Relaxed structures from a DFT study of interstitial Pt in C (Fd-3m)

They can include metastable forms and reference structures, such as a clean host or a free molecule. Learned potentials proposed many of the starting structures, and made any amorphous part.

A periodic cell (C128Pt, charge -1, net moment 1 μB), relaxed in DD-RSH-CAM with forces of up to 0.23 eV/Å left:
129
Lattice="7.1195 -7.1195 0 7.1195 0 7.1195 0 -7.1195 7.1195" pbc="T T T"
C 4.868 -3.917 1.232
C 6.663 -5.77 1.334
C 3.098 -2.177 1.289
C 1.329 -0.425 1.314
C 3.884 -4.695 2.072
C 7.589 -8.494 2.189
C 5.858 -6.795 2.221
C 2.16 -3.056 2.169
C 6.745 -7.7 3.037
C 3.006 -3.875 3.002
C 4.869 -2.115 3.029
C 8.408 -5.762 3.108
C 1.33 -2.213 3.085
C 3.1 -0.409 3.091
C 5.277 -6.31 3.462
Pt 5.094 -4.503 3.595
C 3.889 -2.936 3.826
C 7.54 -6.782 3.941
C 7.573 -10.241 3.984
C 5.78 -8.544 3.989
C 9.332 -8.429 3.987
C 4.02 -6.81 4.049
C 2.24 -4.861 3.963
C 6.305 -6.276 4.587
C 6.681 -9.379 4.877
C 4.809 -7.742 4.947
C 8.442 -7.565 4.868
C 3.159 -5.777 4.873
C 10.212 -5.762 4.872
C 1.354 -4 4.871
C 8.469 -3.916 4.865
C 3.121 -2.19 4.855
C 6.662 -2.189 4.875
C 4.887 -0.414 4.875
C 6.388 -4.967 5.049
C 5.234 -4.239 5.409
C 9.372 -10.228 5.749
C 7.57 -12.001 5.763
C 5.779 -10.244 5.767
C 3.955 -8.524 5.792
C 7.568 -8.468 5.759
C 11.12 -8.423 5.764
C 5.691 -6.875 5.788
C 2.229 -6.653 5.761
C 9.311 -6.643 5.751
C 7.566 -4.667 5.806
C 4.028 -4.942 5.882
C 5.837 -3.026 5.914
C 4.881 -9.345 6.647
C 8.475 -9.34 6.638
C 6.667 -7.591 6.648
C 8.406 -5.736 6.616
C 10.219 -3.977 6.636
C 6.678 -11.119 6.654
C 3.106 -7.558 6.657
C 10.226 -7.531 6.655
C 4.883 -5.86 6.717
C 1.341 -5.766 6.653
C 12.007 -5.764 6.656
C 3.134 -3.999 6.668
C 4.891 -2.174 6.688
C 8.454 -2.181 6.658
C 6.669 -0.415 6.658
C 6.748 -3.871 6.792
C 7.557 -13.766 7.548
C 5.766 -11.994 7.546
C 9.352 -11.993 7.539
C 3.991 -10.187 7.501
C 7.577 -10.211 7.52
C 2.215 -8.413 7.535
C 5.784 -8.432 7.525
C 9.348 -8.433 7.537
C 7.546 -6.645 7.519
C 9.317 -4.867 7.521
C 11.127 -10.216 7.556
C 12.899 -8.423 7.562
C 3.994 -6.685 7.574
C 11.124 -6.644 7.557
C 5.808 -4.888 7.584
C 7.591 -3.05 7.607
C 8.476 -11.108 8.407
C 6.692 -9.267 8.371
C 10.238 -9.329 8.435
C 4.89 -7.538 8.427
C 8.466 -7.522 8.417
C 3.103 -5.771 8.444
C 6.681 -5.769 8.447
C 10.234 -5.735 8.426
C 4.896 -4.001 8.444
C 8.446 -3.967 8.434
C 12.019 -7.558 8.451
C 6.683 -2.207 8.45
C 5.824 -10.102 9.216
C 9.318 -13.764 9.335
C 7.573 -11.967 9.297
C 11.112 -12.003 9.33
C 9.344 -10.211 9.318
C 12.903 -10.238 9.327
C 11.125 -8.455 9.326
C 3.994 -8.385 9.287
C 7.574 -8.4 9.3
C 5.781 -6.654 9.326
C 9.364 -6.639 9.322
C 7.572 -4.88 9.327
C 6.829 -10.913 10.023
C 10.216 -11.117 10.213
C 12.007 -9.374 10.212
C 8.472 -9.282 10.201
C 10.246 -7.564 10.216
C 6.678 -7.533 10.211
C 4.888 -5.768 10.217
C 8.47 -5.762 10.214
C 6.679 -4.003 10.217
C 11.108 -13.767 11.105
C 9.311 -11.992 11.114
C 12.9 -12.005 11.105
C 7.585 -10.154 11.064
C 11.106 -10.243 11.104
C 5.767 -8.416 11.095
C 9.347 -8.427 11.095
C 7.569 -6.649 11.1
C 12.006 -11.124 11.994
C 10.213 -9.349 11.995
C 8.459 -7.537 11.989
C 6.678 -5.767 11.994
C 12.897 -13.768 12.885
C 11.107 -12.001 12.882
C 9.338 -10.196 12.871
C 7.558 -8.418 12.879

A periodic cell (C128Pt, charge -2), relaxed in DD-RSH-CAM with forces of up to 0.19 eV/Å left:
129
Lattice="7.1195 -7.1195 0 7.1195 0 7.1195 0 -7.1195 7.1195" pbc="T T T"
C 4.871 -3.914 1.233
C 6.66 -5.767 1.338
C 3.099 -2.178 1.29
C 1.326 -0.425 1.315
C 3.897 -4.698 2.076
C 7.588 -8.493 2.192
C 5.851 -6.788 2.228
C 2.167 -3.06 2.173
C 6.741 -7.697 3.039
C 3.019 -3.881 3.008
C 4.872 -2.112 3.022
C 8.403 -5.758 3.106
C 1.333 -2.214 3.084
C 3.099 -0.407 3.088
C 5.263 -6.319 3.474
Pt 5.102 -4.504 3.606
C 3.9 -2.934 3.821
C 7.535 -6.778 3.942
C 7.576 -10.242 3.985
C 5.779 -8.545 3.99
C 9.334 -8.428 3.986
C 2.246 -4.864 3.966
C 4.016 -6.817 4.058
C 6.297 -6.275 4.591
C 3.126 -2.192 4.849
C 6.681 -9.38 4.876
C 8.441 -7.562 4.865
C 3.155 -5.785 4.879
C 10.211 -5.76 4.871
C 1.356 -4.003 4.871
C 8.465 -3.914 4.862
C 6.659 -2.192 4.873
C 4.888 -0.414 4.873
C 4.804 -7.748 4.953
C 6.383 -4.968 5.055
C 5.228 -4.253 5.42
C 9.376 -10.229 5.746
C 7.57 -12.001 5.764
C 5.78 -10.244 5.768
C 3.953 -8.528 5.797
C 7.569 -8.467 5.758
C 11.121 -8.424 5.762
C 5.685 -6.878 5.788
C 2.218 -6.66 5.767
C 9.31 -6.642 5.751
C 7.563 -4.664 5.801
C 4.025 -4.951 5.882
C 5.832 -3.031 5.909
C 4.88 -9.345 6.649
C 8.477 -9.341 6.636
C 6.666 -7.589 6.645
C 8.406 -5.733 6.616
C 10.218 -3.976 6.635
C 6.678 -11.119 6.654
C 3.1 -7.562 6.66
C 10.227 -7.531 6.654
C 4.876 -5.866 6.72
C 1.338 -5.769 6.656
C 12.008 -5.763 6.657
C 3.136 -4.005 6.665
C 4.892 -2.176 6.686
C 8.452 -2.183 6.657
C 6.668 -0.416 6.659
C 6.745 -3.872 6.792
C 5.766 -11.991 7.547
C 9.356 -11.993 7.532
C 3.993 -10.189 7.502
C 7.579 -10.211 7.519
C 2.211 -8.417 7.537
C 5.786 -8.429 7.521
C 9.348 -8.433 7.537
C 7.548 -6.644 7.518
C 9.318 -4.867 7.521
C 7.551 -13.764 7.553
C 11.127 -10.217 7.553
C 12.897 -8.422 7.562
C 3.991 -6.689 7.575
C 11.124 -6.643 7.558
C 5.807 -4.889 7.583
C 7.59 -3.052 7.607
C 8.481 -11.113 8.402
C 6.691 -9.264 8.367
C 10.239 -9.331 8.435
C 4.89 -7.538 8.424
C 8.467 -7.52 8.418
C 3.101 -5.773 8.442
C 6.682 -5.769 8.446
C 10.238 -5.73 8.429
C 4.896 -4.002 8.443
C 8.449 -3.966 8.435
C 12.02 -7.556 8.453
C 6.683 -2.207 8.451
C 5.83 -10.1 9.215
C 9.314 -13.761 9.335
C 11.111 -12.003 9.328
C 7.573 -11.948 9.295
C 9.344 -10.21 9.315
C 12.903 -10.238 9.327
C 11.125 -8.454 9.327
C 3.995 -8.381 9.286
C 7.576 -8.399 9.299
C 5.782 -6.654 9.324
C 9.367 -6.637 9.323
C 7.574 -4.88 9.328
C 6.865 -10.88 9.994
C 10.216 -11.116 10.212
C 12.007 -9.374 10.213
C 8.477 -9.277 10.204
C 10.248 -7.562 10.22
C 6.678 -7.532 10.21
C 4.888 -5.768 10.215
C 8.473 -5.761 10.217
C 6.68 -4.003 10.217
C 7.588 -10.15 11.045
C 11.107 -13.767 11.104
C 9.308 -11.992 11.112
C 12.9 -12.005 11.105
C 11.105 -10.243 11.104
C 5.767 -8.416 11.092
C 9.35 -8.422 11.095
C 7.569 -6.65 11.101
C 12.005 -11.123 11.994
C 10.211 -9.348 11.996
C 8.455 -7.54 11.992
C 6.678 -5.767 11.994
C 12.896 -13.769 12.885
C 11.106 -12 12.881
C 9.335 -10.197 12.868
C 7.552 -8.423 12.877

A periodic cell (C128Pt, charge +4), relaxed in DD-RSH-CAM:
129
Lattice="7.1195 -7.1195 0 7.1195 0 7.1195 0 -7.1195 7.1195" pbc="T T T"
C 6.691 -5.777 1.338
C 4.917 -3.998 1.338
C 3.092 -2.248 1.334
C 1.338 -0.439 1.333
C 7.57 -8.446 2.222
C 5.795 -6.663 2.218
C 4.011 -4.883 2.221
C 2.209 -3.13 2.237
C 3.833 -1.531 2.42
C 6.687 -7.552 3.103
C 4.906 -5.769 3.1
C 8.478 -5.786 3.118
C 3.123 -3.999 3.12
C 1.336 -2.217 3.117
C 6.708 -4.037 3.159
C 4.898 -2.268 3.188
C 3.091 -0.459 3.17
C 7.575 -10.219 4
C 9.326 -8.465 4.04
C 5.791 -8.44 3.978
C 4.004 -6.65 3.971
C 7.578 -6.668 3.993
C 2.232 -4.874 4.003
C 5.792 -4.889 4.005
C 4.001 -3.132 4.049
C 4.886 -7.536 4.835
C 6.688 -9.332 4.866
C 8.471 -7.551 4.891
C 3.118 -5.759 4.871
C 6.693 -5.75 4.86
C 10.25 -5.78 4.907
C 1.342 -3.985 4.9
C 4.908 -3.99 4.897
C 8.476 -4.006 4.907
C 3.12 -2.218 4.92
C 6.695 -2.223 4.915
C 4.912 -0.438 4.923
C 5.802 -10.242 5.737
C 3.943 -8.436 5.678
C 7.592 -8.447 5.739
C 2.194 -6.635 5.744
C 5.778 -6.603 5.687
C 3.998 -4.84 5.742
C 7.571 -11.985 5.798
C 9.343 -10.216 5.795
C 11.134 -8.447 5.803
C 9.358 -6.671 5.792
C 7.576 -4.888 5.785
C 5.795 -3.105 5.795
C 4.783 -9.365 6.495
C 6.704 -7.463 6.509
C 3.072 -7.557 6.606
C 4.895 -5.721 6.601
C 6.681 -11.105 6.697
C 8.465 -9.325 6.693
C 10.249 -7.554 6.685
C 1.334 -5.768 6.671
C 8.469 -5.779 6.674
C 12.028 -5.773 6.684
C 3.126 -3.98 6.669
C 6.691 -3.994 6.674
C 10.243 -4.002 6.672
C 4.91 -2.214 6.683
C 8.463 -2.22 6.674
C 6.688 -0.435 6.683
C 5.709 -8.407 6.984
C 3.808 -6.473 7.285
C 9.346 -11.991 7.533
C 7.572 -13.783 7.567
C 5.798 -12.004 7.573
C 7.636 -10.274 7.592
C 4.012 -10.226 7.555
C 11.137 -10.22 7.566
C 2.216 -8.441 7.563
C 9.362 -8.445 7.574
C 12.915 -8.443 7.569
C 7.574 -6.675 7.566
C 11.136 -6.663 7.569
C 5.789 -4.869 7.564
C 9.355 -4.888 7.565
C 7.574 -3.104 7.566
C 6.079 -8.721 8.148
C 8.47 -3.993 8.448
C 8.509 -11.151 8.474
C 10.255 -9.337 8.458
C 8.48 -7.565 8.466
C 12.028 -7.553 8.453
Pt 4.822 -7.42 8.541
C 3.128 -5.782 8.459
C 10.247 -5.772 8.452
C 6.728 -5.737 8.461
C 4.913 -3.987 8.452
C 6.687 -2.214 8.452
C 6.918 -9.521 8.703
C 9.344 -13.809 9.346
C 11.161 -11.995 9.344
C 12.918 -10.219 9.341
C 11.137 -8.442 9.338
C 9.36 -6.657 9.343
C 7.589 -12.027 9.353
C 5.784 -10.311 9.445
C 9.384 -10.236 9.356
C 7.61 -4.851 9.358
C 7.687 -8.442 9.461
C 6.034 -6.465 9.574
C 10.261 -11.127 10.237
C 12.026 -9.334 10.222
C 10.245 -7.551 10.221
C 8.479 -5.764 10.242
C 6.694 -3.98 10.236
C 8.524 -9.351 10.288
C 6.75 -7.554 10.316
C 4.925 -5.743 10.293
C 9.366 -12.016 11.128
C 11.137 -10.228 11.11
C 9.367 -8.443 11.128
C 11.144 -13.798 11.16
C 12.946 -11.97 11.165
C 7.591 -10.237 11.153
C 5.798 -8.447 11.165
C 7.613 -6.639 11.178
C 12.017 -11.12 12.008
C 10.22 -9.341 11.975
C 8.469 -7.56 12.02
C 6.696 -5.763 12.046
C 12.919 -13.781 12.923
C 11.138 -12.009 12.911
C 9.354 -10.228 12.903
C 7.576 -8.443 12.915

A periodic cell (C128Pt, charge -4), relaxed in DD-RSH-CAM with forces of up to 0.27 eV/Å left:
129
Lattice="7.1195 -7.1195 0 7.1195 0 7.1195 0 -7.1195 7.1195" pbc="T T T"
C 4.858 -3.923 1.222
C 6.655 -5.767 1.339
C 3.102 -2.174 1.287
C 1.328 -0.422 1.314
C 3.846 -4.709 1.976
C 7.585 -8.487 2.191
C 5.847 -6.773 2.235
C 2.157 -3.054 2.166
C 6.739 -7.691 3.036
C 2.988 -3.896 2.989
C 4.862 -2.1 3.024
C 8.401 -5.759 3.111
C 1.33 -2.206 3.084
C 3.098 -0.401 3.087
C 5.29 -6.277 3.479
Pt 4.863 -4.48 3.595
C 3.853 -2.862 3.8
C 7.545 -6.784 3.933
C 7.575 -10.238 3.984
C 5.779 -8.536 3.987
C 9.327 -8.417 3.991
C 2.226 -4.866 3.963
C 4.037 -6.806 4.053
C 6.333 -6.243 4.567
C 3.114 -2.177 4.846
C 6.681 -9.374 4.875
C 4.811 -7.739 4.945
C 8.438 -7.554 4.864
C 3.165 -5.771 4.877
C 10.216 -5.762 4.874
C 1.351 -4.003 4.869
C 8.484 -3.929 4.888
C 6.666 -2.203 4.881
C 4.89 -0.42 4.873
C 6.486 -5.004 5.143
C 5.311 -4.251 5.356
C 9.378 -10.23 5.748
C 7.568 -12 5.765
C 5.781 -10.239 5.766
C 3.957 -8.516 5.789
C 7.571 -8.463 5.758
C 11.12 -8.43 5.765
C 5.705 -6.861 5.758
C 2.214 -6.661 5.769
C 9.316 -6.641 5.759
C 4.055 -4.942 5.884
C 7.607 -4.702 5.871
C 5.852 -3.048 5.894
C 4.881 -9.335 6.643
C 8.475 -9.344 6.638
C 6.67 -7.578 6.639
C 8.438 -5.732 6.646
C 10.226 -3.974 6.635
C 6.675 -11.12 6.654
C 3.102 -7.556 6.656
C 10.232 -7.54 6.651
C 4.884 -5.857 6.705
C 1.336 -5.77 6.658
C 12.008 -5.766 6.655
C 3.148 -4.008 6.662
C 4.899 -2.188 6.678
C 8.459 -2.183 6.659
C 6.67 -0.419 6.659
C 6.762 -3.878 6.806
C 5.763 -11.991 7.545
C 9.353 -11.991 7.535
C 4 -10.181 7.493
C 7.574 -10.214 7.527
C 2.217 -8.413 7.535
C 5.788 -8.427 7.52
C 9.348 -8.438 7.538
C 11.12 -6.652 7.549
C 7.555 -6.645 7.521
C 9.328 -4.878 7.519
C 7.55 -13.76 7.554
C 11.131 -10.22 7.551
C 12.898 -8.425 7.56
C 3.997 -6.68 7.562
C 5.817 -4.886 7.573
C 7.593 -3.049 7.611
C 8.467 -11.115 8.417
C 6.682 -9.279 8.38
C 10.239 -9.335 8.437
C 4.888 -7.531 8.416
C 8.463 -7.531 8.425
C 3.103 -5.77 8.439
C 6.685 -5.768 8.442
C 10.227 -5.735 8.396
C 4.899 -4.004 8.441
C 8.451 -3.964 8.432
C 12.021 -7.551 8.454
C 6.686 -2.205 8.451
C 5.81 -10.125 9.238
C 9.315 -13.754 9.335
C 7.545 -11.95 9.321
C 11.112 -12.001 9.328
C 9.338 -10.215 9.322
C 12.904 -10.237 9.325
C 11.126 -8.452 9.327
C 3.999 -8.371 9.279
C 7.571 -8.414 9.306
C 5.784 -6.653 9.321
C 9.366 -6.644 9.32
C 7.575 -4.881 9.326
C 6.795 -10.937 10.058
C 10.215 -11.12 10.215
C 12.01 -9.372 10.211
C 8.464 -9.299 10.214
C 10.253 -7.558 10.223
C 6.676 -7.539 10.212
C 4.89 -5.768 10.214
C 8.466 -5.766 10.217
C 6.682 -4.002 10.215
C 11.11 -13.767 11.105
C 9.31 -11.992 11.121
C 12.902 -12.004 11.104
C 7.568 -10.19 11.071
C 11.107 -10.24 11.103
C 5.768 -8.424 11.093
C 9.348 -8.425 11.097
C 7.567 -6.655 11.099
C 12.008 -11.122 11.992
C 10.217 -9.343 11.999
C 8.456 -7.541 11.995
C 6.679 -5.77 11.994
C 12.897 -13.772 12.884
C 11.11 -12.001 12.88
C 9.35 -10.194 12.87
C 7.557 -8.427 12.876

A periodic cell (C128Pt, charge -3, net moment 1 μB), relaxed in DD-RSH-CAM with forces of up to 0.50 eV/Å left:
129
Lattice="7.1195 -7.1195 0 7.1195 0 7.1195 0 -7.1195 7.1195" pbc="T T T"
C 4.862 -3.92 1.23
C 6.659 -5.767 1.338
C 3.099 -2.175 1.288
C 1.327 -0.423 1.314
C 3.861 -4.703 2.029
C 7.586 -8.489 2.192
C 5.852 -6.78 2.23
C 2.156 -3.055 2.168
C 6.74 -7.693 3.038
C 2.993 -3.883 2.998
C 4.862 -2.11 3.023
C 8.403 -5.76 3.108
C 1.329 -2.208 3.084
C 3.098 -0.404 3.087
C 5.283 -6.293 3.474
Pt 4.969 -4.489 3.589
C 3.866 -2.902 3.806
C 7.542 -6.78 3.938
C 7.574 -10.239 3.985
C 5.779 -8.539 3.988
C 9.329 -8.422 3.989
C 2.233 -4.863 3.964
C 4.029 -6.808 4.053
C 6.318 -6.255 4.578
C 3.118 -2.186 4.845
C 6.68 -9.377 4.876
C 4.808 -7.741 4.947
C 8.439 -7.558 4.866
C 3.164 -5.774 4.873
C 10.214 -5.762 4.873
C 1.351 -4.003 4.871
C 8.473 -3.925 4.878
C 6.663 -2.198 4.878
C 4.888 -0.418 4.873
C 6.444 -4.989 5.11
C 5.281 -4.249 5.391
C 9.376 -10.229 5.747
C 7.568 -12.001 5.764
C 5.78 -10.241 5.767
C 3.956 -8.521 5.792
C 7.57 -8.465 5.759
C 11.121 -8.429 5.763
C 5.695 -6.87 5.773
C 2.217 -6.659 5.766
C 9.314 -6.643 5.756
C 7.592 -4.687 5.847
C 4.048 -4.942 5.874
C 5.847 -3.039 5.904
C 4.88 -9.34 6.646
C 8.476 -9.343 6.637
C 6.668 -7.583 6.642
C 8.425 -5.733 6.635
C 10.222 -3.975 6.636
C 6.676 -11.12 6.655
C 3.102 -7.558 6.657
C 10.23 -7.537 6.653
C 4.882 -5.86 6.71
C 1.338 -5.769 6.655
C 12.008 -5.765 6.656
C 3.146 -4.006 6.659
C 4.898 -2.183 6.682
C 8.456 -2.182 6.659
C 6.67 -0.417 6.659
C 6.757 -3.874 6.803
C 5.763 -11.991 7.547
C 9.357 -11.992 7.531
C 3.996 -10.185 7.498
C 7.576 -10.213 7.523
C 2.214 -8.414 7.535
C 5.787 -8.428 7.521
C 9.348 -8.436 7.538
C 7.552 -6.646 7.522
C 9.323 -4.874 7.522
C 7.552 -13.761 7.553
C 11.13 -10.219 7.551
C 12.898 -8.423 7.561
C 3.996 -6.684 7.566
C 11.122 -6.647 7.555
C 5.812 -4.887 7.58
C 7.593 -3.049 7.611
C 8.475 -11.115 8.408
C 6.686 -9.273 8.374
C 10.24 -9.333 8.436
C 4.889 -7.534 8.419
C 8.465 -7.527 8.423
C 3.104 -5.771 8.439
C 6.683 -5.769 8.446
C 10.229 -5.732 8.414
C 4.898 -4.003 8.442
C 8.449 -3.965 8.434
C 12.021 -7.553 8.454
C 6.685 -2.205 8.451
C 5.82 -10.115 9.227
C 9.316 -13.758 9.334
C 11.112 -12.002 9.328
C 7.56 -11.95 9.308
C 9.341 -10.213 9.318
C 12.904 -10.237 9.326
C 11.126 -8.453 9.327
C 3.997 -8.376 9.281
C 7.572 -8.409 9.303
C 5.782 -6.655 9.323
C 9.365 -6.641 9.321
C 7.574 -4.881 9.328
C 6.829 -10.912 10.027
C 10.215 -11.118 10.213
C 12.009 -9.372 10.212
C 8.469 -9.29 10.21
C 10.252 -7.56 10.22
C 6.675 -7.538 10.211
C 4.888 -5.768 10.215
C 8.468 -5.764 10.217
C 6.68 -4.003 10.217
C 11.108 -13.768 11.105
C 9.309 -11.993 11.117
C 12.9 -12.005 11.104
C 7.576 -10.172 11.059
C 11.105 -10.242 11.103
C 5.766 -8.423 11.093
C 9.349 -8.424 11.096
C 7.567 -6.653 11.1
C 12.006 -11.123 11.993
C 10.214 -9.346 11.997
C 8.456 -7.541 11.993
C 6.678 -5.769 11.994
C 12.896 -13.771 12.885
C 11.108 -12.001 12.881
C 9.342 -10.197 12.87
C 7.556 -8.424 12.876

A periodic cell (C128Pt, charge +3, net moment 1 μB), relaxed in DD-RSH-CAM:
129
Lattice="7.1195 -7.1195 0 7.1195 0 7.1195 0 -7.1195 7.1195" pbc="T T T"
C 6.698 -5.808 1.348
C 4.91 -4.037 1.342
C 3.139 -2.256 1.342
C 1.374 -0.475 1.353
C 4.019 -4.924 2.229
C 2.243 -3.141 2.228
C 7.605 -8.472 2.257
C 5.811 -6.679 2.259
C 6.691 -7.594 3.133
C 4.903 -5.816 3.121
C 8.474 -5.825 3.131
C 3.13 -4.035 3.117
C 6.698 -4.043 3.113
C 1.343 -2.259 3.115
C 4.918 -2.245 3.113
C 3.149 -0.486 3.13
C 7.568 -10.264 4.009
C 5.795 -8.486 4.017
C 9.313 -8.486 3.994
C 4.02 -6.708 4.013
C 7.573 -6.71 4.015
C 5.811 -4.954 3.984
C 2.241 -4.925 4.011
C 4.013 -3.141 4.012
C 6.768 -2.264 4.841
C 6.68 -9.378 4.903
C 4.909 -7.597 4.903
C 8.443 -7.597 4.902
C 3.132 -5.819 4.898
C 6.691 -5.828 4.899
C 10.269 -5.824 4.91
C 1.321 -4.058 4.899
C 4.911 -4.069 4.866
C 8.494 -4.046 4.899
C 2.965 -2.349 4.88
C 4.668 -1.09 5.51
C 5.995 -3.312 5.575
C 7.586 -12.035 5.792
C 5.794 -10.266 5.793
C 9.269 -10.33 5.804
C 4.022 -8.487 5.793
C 7.556 -8.491 5.797
C 2.249 -6.707 5.793
C 5.795 -6.711 5.792
C 9.314 -6.69 5.79
C 7.606 -4.952 5.775
C 4.016 -4.944 5.8
C 10.601 -8.552 5.852
C 6.681 -11.158 6.683
C 4.91 -9.376 6.682
C 8.419 -9.395 6.7
C 3.138 -7.597 6.681
C 6.68 -7.597 6.684
C 1.355 -5.82 6.68
C 4.908 -5.825 6.681
C 8.463 -5.811 6.685
C 12.04 -5.806 6.669
C 3.058 -4.102 6.694
C 6.732 -4.063 6.666
C 10.258 -4.036 6.681
C 8.493 -2.253 6.678
C 6.767 -0.416 6.686
C 10.088 -7.575 6.771
Pt 4.942 -2.372 6.793
C 7.625 -13.795 7.589
C 9.319 -12.092 7.591
C 5.798 -12.044 7.576
C 4.023 -10.266 7.572
C 7.55 -10.278 7.584
C 2.254 -8.484 7.574
C 5.794 -8.488 7.572
C 9.27 -8.5 7.634
C 4.019 -6.713 7.574
C 7.567 -6.704 7.57
C 11.134 -6.707 7.564
C 5.791 -4.937 7.562
C 9.362 -4.923 7.566
C 7.605 -3.135 7.56
C 13.114 -8.27 7.734
C 10.871 -10.501 7.807
C 8.449 -11.169 8.475
C 6.68 -9.377 8.464
C 10.177 -9.391 8.527
C 4.914 -7.595 8.457
C 8.441 -7.593 8.483
C 12.03 -7.562 8.492
C 3.128 -5.835 8.473
C 6.693 -5.808 8.451
C 10.25 -5.812 8.458
C 4.893 -4.076 8.501
C 8.479 -4.032 8.457
C 6.732 -2.239 8.488
C 5.797 -10.271 9.35
C 4.026 -8.485 9.349
C 7.585 -8.488 9.342
C 5.807 -6.695 9.33
C 9.361 -6.706 9.349
C 7.583 -4.917 9.342
C 9.369 -13.835 9.367
C 7.577 -12.053 9.358
C 11.13 -12.071 9.377
C 9.319 -10.284 9.398
C 12.911 -10.256 9.361
C 11.135 -8.495 9.368
C 8.474 -9.376 10.246
C 12.027 -9.376 10.25
C 6.742 -7.578 10.191
C 10.252 -7.594 10.244
C 4.917 -5.789 10.215
C 8.485 -5.806 10.231
C 6.693 -4.026 10.233
C 10.248 -11.166 10.261
C 5.907 -8.489 11.03
C 11.171 -13.773 11.08
C 9.369 -12.061 11.14
C 12.927 -12.024 11.12
C 7.626 -10.282 11.1
C 11.139 -10.268 11.138
C 9.368 -8.488 11.132
C 7.609 -6.691 11.117
C 5.152 -7.367 11.802
C 12.034 -11.151 12.02
C 10.257 -9.376 12.022
C 8.491 -7.589 12.014
C 6.745 -5.763 12.004
C 13.031 -13.721 12.91
C 11.146 -12.043 12.91
C 9.374 -10.268 12.909
C 7.616 -8.483 12.907

A periodic cell (C128Pt, charge +2, net moment 2 μB), relaxed in DD-RSH-CAM with forces of up to 0.11 eV/Å left:
129
Lattice="7.1195 -7.1195 0 7.1195 0 7.1195 0 -7.1195 7.1195" pbc="T T T"
C 6.662 -5.734 1.246
C 1.39 -0.456 1.243
C 4.878 -4.016 1.32
C 3.108 -2.245 1.321
C 5.629 -6.484 2.022
C 0.643 -1.491 2.017
C 3.968 -4.886 2.212
C 2.236 -3.152 2.213
Pt 6.524 -7.726 3.075
C 4.856 -5.765 3.096
C 3.104 -4.018 3.108
C 6.684 -4.023 3.093
C 1.357 -2.262 3.099
C 4.882 -2.241 3.106
C 3.103 -0.437 3.093
C 7.802 -6.461 3.348
C 7.54 -10.257 4
C 9.319 -8.45 4.004
C 3.98 -6.698 3.998
C 2.21 -4.909 3.994
C 5.783 -4.924 4.001
C 3.992 -3.127 3.994
C 5.536 -8.704 4.293
C 7.481 -6.759 4.551
C 3.103 -5.797 4.882
C 10.205 -5.815 4.865
C 1.325 -4.018 4.882
C 4.888 -4.019 4.882
C 8.427 -4.041 4.861
C 3.104 -2.232 4.883
C 6.663 -2.243 4.875
C 4.881 -0.46 4.875
C 6.641 -9.427 4.973
C 4.813 -7.597 4.97
C 8.452 -7.664 5.07
C 6.559 -5.802 5.063
C 7.549 -12.027 5.764
C 5.756 -10.301 5.821
C 9.331 -10.243 5.772
C 3.94 -8.489 5.819
C 11.112 -8.463 5.77
C 2.212 -6.69 5.763
C 9.344 -6.697 5.829
C 3.995 -4.908 5.772
C 7.547 -4.903 5.823
C 5.775 -3.128 5.769
C 7.538 -8.535 5.878
C 5.7 -6.702 5.878
C 1.332 -5.79 6.64
C 11.991 -5.797 6.641
C 3.115 -4.007 6.646
C 8.445 -2.252 6.639
C 6.667 -0.455 6.64
C 6.658 -11.146 6.664
C 4.868 -9.376 6.691
C 8.443 -9.38 6.698
C 3.098 -7.581 6.662
C 6.64 -7.601 6.727
C 10.228 -7.58 6.675
C 4.86 -5.799 6.7
C 8.441 -5.803 6.699
C 6.657 -4.017 6.673
C 10.211 -4.031 6.662
C 4.888 -2.234 6.654
C 7.557 -13.801 7.515
C 5.762 -12.003 7.511
C 9.35 -12.01 7.517
C 7.551 -10.239 7.546
C 11.121 -10.238 7.55
C 2.239 -8.482 7.508
C 12.899 -8.455 7.526
C 4.003 -6.688 7.545
C 11.087 -6.678 7.528
C 7.566 -3.154 7.527
C 3.983 -10.258 7.559
C 5.756 -8.484 7.59
C 9.333 -8.469 7.568
C 7.544 -6.696 7.584
C 5.77 -4.907 7.568
C 9.327 -4.913 7.566
C 8.458 -11.081 8.382
C 10.233 -9.347 8.444
C 11.975 -7.551 8.394
C 3.166 -5.783 8.38
C 10.213 -5.797 8.447
C 4.895 -4.008 8.444
C 8.445 -4.028 8.449
C 6.681 -2.26 8.398
C 6.661 -9.366 8.457
C 4.877 -7.581 8.457
C 8.442 -7.582 8.459
C 6.66 -5.8 8.459
C 9.439 -13.778 9.21
C 7.576 -11.927 9.214
C 11.133 -12.019 9.319
C 5.768 -10.254 9.339
C 12.903 -10.254 9.341
C 9.34 -10.229 9.32
C 3.987 -8.471 9.339
C 7.549 -8.472 9.342
C 11.104 -8.454 9.339
C 5.769 -6.691 9.342
C 9.327 -6.689 9.341
C 7.551 -4.912 9.341
C 8.639 -12.731 9.945
C 10.239 -11.124 10.209
C 8.444 -9.359 10.221
C 11.963 -9.396 10.244
C 6.661 -7.581 10.227
C 10.217 -7.579 10.229
C 4.885 -5.797 10.221
C 8.442 -5.8 10.228
C 6.663 -4.023 10.23
C 11.109 -13.808 11.106
C 9.361 -12.002 11.067
C 12.887 -12.034 11.114
C 7.551 -10.253 11.105
C 11.082 -10.279 11.123
C 5.769 -8.471 11.111
C 9.325 -8.474 11.113
C 7.549 -6.691 11.112
C 11.989 -11.161 12.01
C 10.2 -9.374 12.008
C 8.442 -7.58 11.996
C 6.662 -5.8 11.997
C 12.887 -13.807 12.878
C 11.09 -12.042 12.882
C 9.318 -10.272 12.881
C 7.552 -8.473 12.878
